Simulation summary

Task: estimate the PBEsol result for HfWO5 in Pmn21 (biaxial ε∥ = +0.5%, (010) plane).
Answer: theoretical minimum direct band gap 0.866 eV

Q: What does HSE06@PBE give for ordered Mg0.5Cd0.25Zn0.25S in I-42m ((001) biaxial strain, ε∥ = +2.4%, ε⊥ = 0)?
A: The theoretical minimum direct band gap is 3.048 eV.

Q: What does PBE give for Mg4HfSiO8 in C2/m (+1% uniaxial strain along [010])?
A: The theoretical minimum direct band gap is 3.410 eV.

Q: What does PBE give for ordered Sn0.5Ge0.25Si0.25O2 in Cmm2 (biaxial ε∥ = +1%, (001) plane)?
A: The theoretical minimum direct band gap is 1.079 eV.

Q: What does PBEsol give for willemite-II trisilicon tetranitride ((001) biaxial strain, ε∥ = +2%, ε⊥ = 0)?
A: The theoretical minimum direct band gap is 3.968 eV.
Experimentally, unstrained Si3N4 (cubic spinel, Fd-3m) has a band gap of 4.8 eV (powder, soft X-ray absorption and emission spectroscopy).

Q: What does PBE0 give for ordered CdSe0.8Te0.2 in I-4m2?
A: The theoretical minimum direct band gap is 2.014 eV.
As measured, CdSe0.8Te0.2 (alloy, P63mc) has a band gap of 1.56 eV (film, optical absorption).

Task: estimate the GW (G₀W₀@PBE) result for ScCu2AlO4 in P-3m1.
Answer: theoretical minimum direct band gap 3.420 eV

Task: estimate the PBE0 result for Zn2SSe in P3m1.
Answer: theoretical minimum direct band gap 2.982 eV

Q: What does PBE0@PBE give for In2GaP2As in I-4m2?
A: The theoretical minimum direct band gap is 1.735 eV.

Q: What does PBEsol give for ordered AlP0.25Sb0.25As0.5 in I-4 (biaxial ε∥ = +0.8%, (001) plane)?
A: The theoretical minimum direct band gap is 0.972 eV.

Task: estimate the PBEsol result for a 2D sheet of germanium(II) selenide (in-plane uniaxial ε = +1.6%, ⊥ shortest lattice translation).
Answer: theoretical minimum direct band gap 2.384 eV

Task: estimate the WC result for Zn2ScAl3O8 in R-3m (biaxial ε∥ = +1.6%, (0001) plane).
Answer: theoretical minimum direct band gap 3.518 eV

Task: estimate the GW (G₀W₀@LDA) result for cubic SrTiO3 in Pm-3m (+3% biaxial strain in the (001) plane, other dimensions held).
Answer: theoretical minimum direct band gap 3.545 eV
As measured, unstrained SrTiO3 (cubic perovskite, Pm-3m) has a smallest direct gap of 3.77 eV (single crystal, 300 K, spectroscopic ellipsometry).

Task: estimate the HSEsol result for ScPb2NbO6 in Amm2 (biaxial ε∥ = -1.5%, (001) plane).
Answer: theoretical minimum direct band gap 3.799 eV
Experimentally, unstrained ScPb2NbO6 (alloy, Pm-3m) has a band gap of 3.2 eV (optical absorption edge).

Task: estimate the HSE06@PBE result for ordered Sn0.2Si0.8C in P3m1 (biaxial ε∥ = +1.5%, (0001) plane).
Answer: theoretical minimum direct band gap 3.461 eV

Q: What does PBE give for body-centered tetragonal zinc monoxide?
A: The theoretical minimum direct band gap is 0.750 eV.
In experiments on ZnO (P63mc), the band gap is 3.44 eV (0 K).

Q: What does HSE06@PBE give for ordered MoSe1.5Te0.5 in P3m1 ((0001) biaxial strain, ε∥ = +2.4%, ε⊥ = 0)?
A: The theoretical minimum direct band gap is 1.421 eV.
When MoSe1.5Te0.5 (alloy, P63/mmc) is measured, the optical gap is 1.42 eV (1 layer, photoluminescence peak).

Q: What does PBE+D4 give for Sb4S2TeSeI4 in Pm (sheared by +2.4% between the [010] and [100] axes)?
A: The theoretical minimum direct band gap is 1.074 eV.

Q: What does HSE06@PBE give for BaCaPt3O8 in R3m?
A: The theoretical minimum direct band gap is 2.309 eV.

Task: estimate the HSE03 result for YScB2O6 in R-3 ((0001) biaxial strain, ε∥ = +3%, ε⊥ = 0).
Answer: theoretical minimum direct band gap 5.935 eV

Q: What does HSE06@PBE give for Ga2TeSe in P-3m1?
A: The theoretical minimum direct band gap is 1.014 eV.
As measured, GaTe0.5Se0.5 (alloy, monoclinic, C2/m) has a band gap of 1.8 eV (nanostructure, photoluminescence).

Q: What does mBJ+SOC give for ordered Sn0.25Si0.75 in P3m1 (ε = +3.6% along [1-100], all other strain components zero)?
A: The theoretical minimum direct band gap is 0.250 eV.

Task: estimate the HSE06 result for ordered Sc0.5Ga0.5N in P4/mmm (lattice parameters set to ScAlN2 values).
Answer: theoretical minimum direct band gap 1.977 eV

Q: What does HSE06 give for LaLuSc2O6 in P-3m1?
A: The theoretical minimum direct band gap is 4.847 eV.

Task: estimate the PBEsol result for cesium cadmium tribromide in P63/mmc.
Answer: theoretical minimum direct band gap 2.853 eV
In the lab, it shows an optical gap of 4.1 eV (experimental value quoted from earlier work).

Q: What does PBEsol give for ordered In0.75Al0.25P in R3m (biaxial ε∥ = +1%, (0001) plane)?
A: The theoretical minimum direct band gap is 0.951 eV.
In the lab, In0.75Al0.25P (alloy, P63mc) shows a band gap of 2.05 eV (nanostructure, 300 K, cathodoluminescence).

Q: What does HSE06@PBE give for cubic yttrium sesquioxide (biaxial ε∥ = -1%, (001) plane)?
A: The theoretical minimum direct band gap is 5.841 eV.
Experiment gives unstrained Y2O3 (Ia-3) a band gap of 5.8 eV.

Q: What does PBE0+D3(BJ) give for ordered Mg0.25Zn0.75O in P-4m2 (uniaxial strain ε = +3% along [110])?
A: The theoretical minimum direct band gap is 3.598 eV.
When Mg0.25Zn0.75O (alloy, P63mc) is measured, the band gap is 3.83 eV (film, optical absorption).

Task: estimate the HSE06@PBE result for CaPbF4 in P4/nmm.
Answer: theoretical minimum direct band gap 5.421 eV

Q: What does HSE06@PBE give for ordered Ge0.25Si0.75O2 in C2 (uniaxial strain ε = -2.4% along [010])?
A: The theoretical minimum direct band gap is 6.755 eV.

Task: estimate the HSE06@PBE result for ordered In0.5Ga0.5N in P-4m2 (sheared by +1.8% between the [110] and [001] axes).
Answer: theoretical minimum direct band gap 1.332 eV
Experiment gives In0.5Ga0.5N (alloy, wurtzite, P63mc) a band gap of 1.75 eV (film, 295 K, optical absorption).

Q: What does PBE0@PBE give for silver thioaluminate in P3m1 (uniaxial strain ε = -1% along [1-100])?
A: The theoretical minimum direct band gap is 3.667 eV.
In experiments on AgAlS2 (I-42d), the band gap is 3.19 eV (the energy of the direct band-edge exciton, at 300 K, by thermoreflectance spectroscopy, on a single crystal).